Within r2SCAN, Cu1 Ga1 Se1 Te1 in Cc, monoclinic is found to have an atomic volume of 24 Å3/atom.
Within rigid-ion Morse (force field), reidite (ZrSiO4) in I4_1/a, tetragonal (biaxially strained by +2.4% in the (001) plane) is found to have an atomic volume of 10 Å3/atom. Experiment gives unstrained ZrSiO4 (I41/a) a volume of 9.81 Å³/atom (diffraction).
w-BN in P6_3mc, hexagonal (biaxially strained by -1% in the (11-20) plane) was studied in PBEsol, where its atomic volume equals 6 Å3/atom. In the lab, unstrained BN (F-43m) shows a volume of 5.91 Å³/atom (diffraction).
Within SevenNet-l3i5 (machine-learned potential), C3 F1 La1 Li1 O9 Y1 in P3m1, trigonal is found to have an atomic volume of 11 Å3/atom.
Within r²SCAN+rVV10, OsTlOCl4 in C2/m is found to have an atomic volume of 22 Å3/atom.
Within r2SCAN, B4Al3Sb4As3 in R3m is found to have an atomic volume of 20 Å3/atom.
Ba4TeSeH4 in Cmmm was studied in SCAN+rVV10, where its atomic volume equals 25 Å3/atom.
Na2CsNbO4 in I-42m (-2% biaxial strain in the (001) plane) was studied in HISS, where its atomic volume equals 18 Å3/atom.